Computed values

## Ni7Si (P-6m2)
PBEsol results
volume: 10.4 Å³ per atom

## Ba7O2Y3 (Cmmm)
SCAN+rVV10 results
density of states within about 0.4 eV of the Fermi level: 1.429 states/eV per atom

## Br6CoPt (C2/m), collinear AFM, moments changing sign from one (010) plane to the next
LDA results
net moment: 0.00 μB per atom

## Cr3Pt7 (C2/m)
r²SCAN results
volume: 14.8 Å³ per atom

## Cu5In2 (Cccm)
r2SCAN+rVV10 results
energy of formation: -0.02 eV per atom

## Ag2Cl6LiP (R3), biaxial ε_∥ = -1%, (0001) plane
EV93 results
calculated smallest direct gap: 3.126 eV

## In3S (Imm2)
HSEsol results
remark: doubtful: it relaxed to a cell whose proportions differ from the given one's by over 8%
volume: 25.5 Å³ per atom

## C6H8B2O4 (P-1)
HSE06+BSE results
binding energy of the lowest direct exciton: 1.373 eV
energy of the lowest bright exciton: 2.870 eV
refractive index at 589 nm with excitons: 1.910

## stannite-type CdCu2SnTe4, biaxial ε_∥ = +1.2%, (110) plane
BEEF-vdW results
volume: 32.5 Å³ per atom

## HgI (I4/mmm), biaxial ε_∥ = -2%, (001) plane
GW (G₀W₀@r2SCAN) results
calculated band gap: 2.71 eV
measured: HgI (I4/mmm): band gap = 2.37 eV (at 300 K, by optical absorption, on a single crystal)

## Ta3Ti2V3 (Immm), external pressure of 20 GPa
r²SCAN results
density of states within about 0.2 eV of the Fermi level: 1.357 states/eV per atom

## MoReS4 (P21/m)
r2SCAN+D3(BJ) results
density of states within about 0.4 eV of the Fermi level: 0.270 states/eV per atom

## AlGeO6Ta (P42nm), uniaxial [001] strain of +1%
r²SCAN results
hole mass (harmonic mean over directions): 1.599 m_e
energy relative to the unstrained cell: 1.258 meV/atom
uniaxial stress, positive in tension: 4.254 GPa

## BMn6Zr2 (Fm-3m), parallel spins
HSE06 results
density of states within about 0.2 eV of the Fermi level: 0.216 states/eV per atom
spin polarisation near the Fermi level: 36.72 %
largest spin moment on one atom: 3.318 μB

## Bi2O6Ra (P-31m)
SCAN results
energy of formation: -1.42 eV per atom

## Cd7Se4SnTe4 (Pm)
r2SCAN+rVV10 results
density: 6.989 g/cm³
mean distance to the nearest neighbour: 2.859 Å
lattice constant a: 8.345 Å
lattice constant b: 4.174 Å
lattice constant c: 12.52 Å
β of the conventional cell: 109.4 °

## CdMgTe2 (Amm2), uniaxial [010] strain of +1%
r²SCAN results
onset of strong absorption (10 per μm): 2.859 eV
reflectance at 589 nm: 23.11 %
refractive index at 589 nm: 2.843
extinction coefficient at 589 nm: 0.150
refractive index at 193 nm: 1.704
extinction coefficient at 193 nm: 2.490

## CuPtZr4 (I422)
HSE06 results
remark: doubtful: it includes the strain energy of another functional's geometry
energy of formation: -0.45 eV per atom

## CoCrMn2 (Fm-3m), biaxial ε_∥ = +2.4%, (110) plane
r²SCAN results
net moment: 2.81 μB per atom

## NiNb2S4Se2 (C2/m)
HISS results
density of states within about 0.2 eV of the Fermi level: 0.111 states/eV per atom

## Nb2NiRu6Ta3 (P4mm)
HSE06 results
calculated band gap: 0.00 eV

## InLi3 (I4/mmm), same cell size and shape as Pd3In
PBEsol results
density of states within about 0.2 eV of the Fermi level: 0.356 states/eV per atom
mean Fermi velocity: 8.626 10⁵ m/s
elastic constant C11: 41.74 GPa
elastic constant C12: 45.21 GPa
elastic constant C13: 43.86 GPa
elastic constant C33: 37.01 GPa

## BaGeNa2SSe3 (P1)
LAK results
mean electron mass: 0.49 electron masses

## gamma-tungsten oxide (O49W18), biaxial ε_∥ = +1.5%, (001) plane
HSE12 results
calculated band gap: 0.00 eV